Computed values

Task: estimate the r2SCAN+rVV10 result for triclinic In₈O₁₁N in P1 (far configuration) (remark: doubtful: it includes the strain energy of another functional's geometry).
Answer: interaction energy of the pair (negative for attraction) 0.192 eV

Q: What does MS2 give for the (100) facet of rutile-type silica (10.6 Å thin film)?
A: The calculated band gap is 5.05 eV.
In experiments on bulk SiO2 (P42/mnm), the optical gap is 8.75 eV (single crystal, 290 K, optical absorption threshold).

Task: estimate the PBEsol result for a neutral Ga vacancy in InGaN2 in P-4m2 (32-atom cell).
Answer: net spin moment of the cell 2.983 μB and largest spin moment on one atom 0.393 μB

Task: estimate the PET-OMat-S (machine-learned potential) result for the (11-20) surface of NiAs-type AlAs in P63/mmc (7.5 Å film).
Answer: surface energy 0.20 J/m²

Q: What does PBE give for the neutral W vacancy in orthorhombic W₂MoSi₆ in C222 (36 atoms per supercell, pure elements as reference) (remark: doubtful: it includes the strain energy of another functional's geometry)?
A: The defect formation energy is 2.06 eV.

Task: estimate the HSE06@PBE result for a sheet of ordered Sn₀.₅Ge₀.₅Se₂.
Answer: calculated band gap 0.78 eV

Q: What does PBEsol give for tetragonal strontium hafnate?
A: The volume is 13.5 Å³ per atom.

Task: estimate the PBEsol result for a neutral Ta-on-Nb antisite defect (site 3 of 3) in hexagonal ordered Ta₀.₅Nb₀.₅N in P-6 (36 atoms per supercell, pure elements as reference).
Answer: defect formation energy 0.00 eV

Q: What does HSE06 give for a sheet of Sc2Sb6SeSTe10 (remark: doubtful: the step to a band edge, which was taken from another method's bands, may not hold here)?
A: The ionization potential is 5.05 eV.

Q: What does AM05 give for rhombohedral ordered Ge₀.₅Sn₀.₅TiO₄ in R3m (remark: doubtful: it includes the strain energy of another functional's geometry)?
A: The energy of formation is -2.21 eV per atom.

Q: What does RPBE give for the neutral Si vacancy (site 1 of 2) in tetragonal LuSi₂TaO₈ in I-4 (24 atoms per supercell)?
A: The net spin moment of the cell is 4 μB and the largest spin moment on one atom is 0.693 μB.

Task: estimate the r2SCAN result for a (11-20) film of CdZnS2 (about 8 Å thick (on the ordered crystal's own axes)).
Answer: ionization potential 6.38 eV

Task: estimate the r2SCAN result for the neutral S vacancy in a sheet of niobium disulfide (sulfur-rich, 36 atoms/cell).
Answer: defect formation energy 1.66 eV

Q: What does PBE give for the (11-20) surface of Al3NPAs in P3m1 (3.7 Å film)?
A: The ionization potential is 5.66 eV.

Q: What does PBE give for monoclinic K₃GaP₂ in C2/c?
A: The energy of formation is -0.39 eV per atom.

Q: What does PBEsol give for a (0001) film of Fe3Sn (about 8 Å thick)?
A: The density of states within about 0.2 eV of the Fermi level is 0.747 states/eV per atom, the spin polarisation near the Fermi level is -29.53 % and the largest spin moment on one atom is 2.368 μB.

Q: What does LAK give for the (100) facet of orthorhombic ordered Ga₀.₂Al₀.₈Sb in Imm2 (8.7 Å thin film)?
A: The electron affinity is 3.88 eV.

Q: What does PBE+D3(BJ) give for a sheet of monoclinic antimony sulfide in C2/m (2 monolayers)?
A: The ionization potential is 5.85 eV.

Task: estimate the PBE result for the (100) facet of tetragonal LuNi₂Ge₂ in I4/mmm (8.1 Å thin film).
Answer: mean distance to the nearest neighbour 2.448 Å, distance between the film's outermost nuclei 6.703 Å and shortest distance between two atoms 2.325 Å

Task: estimate the PBEsol result for the neutral Sn vacancy (next to 4 Ge) in trigonal ordered Sn₀.₅Ge₀.₅ in P-3m1 (32 atoms per supercell).
Answer: density of states within about 0.4 eV of the Fermi level 0.235 states/eV per atom

Task: estimate the WC result for the (11-20) facet of rhombohedral lithium niobate in R3c (10.4 Å thin film).
Answer: calculated smallest direct gap 3.104 eV
As measured, bulk LiNbO3 (R3c) has a smallest direct gap of 3.8 eV (single crystal, optical absorption).

Task: estimate the PBEsol result for NbWC in P3m1.
Answer: elastic constant C13 181.1 GPa, elastic constant C33 511.7 GPa, elastic constant C44 140.7 GPa, Poisson's ratio (Hill average) 0.262, longitudinal speed of sound in a polycrystal 6.352 km/s and transverse speed of sound in a polycrystal 3.605 km/s

Q: What does PET-OMAD-S (machine-learned potential) give for S substituting for P (3-fold site) in MoNiP in P-62m (1 in 9)?
A: The substitution energy is 1.31 eV.

Q: What does r2SCAN give for a neutral Hf-on-Zr antisite defect in trigonal Hf₂ZrCN₂ in P3m1 (24 atoms per supercell, pure elements as reference)?
A: The defect formation energy is 0.02 eV.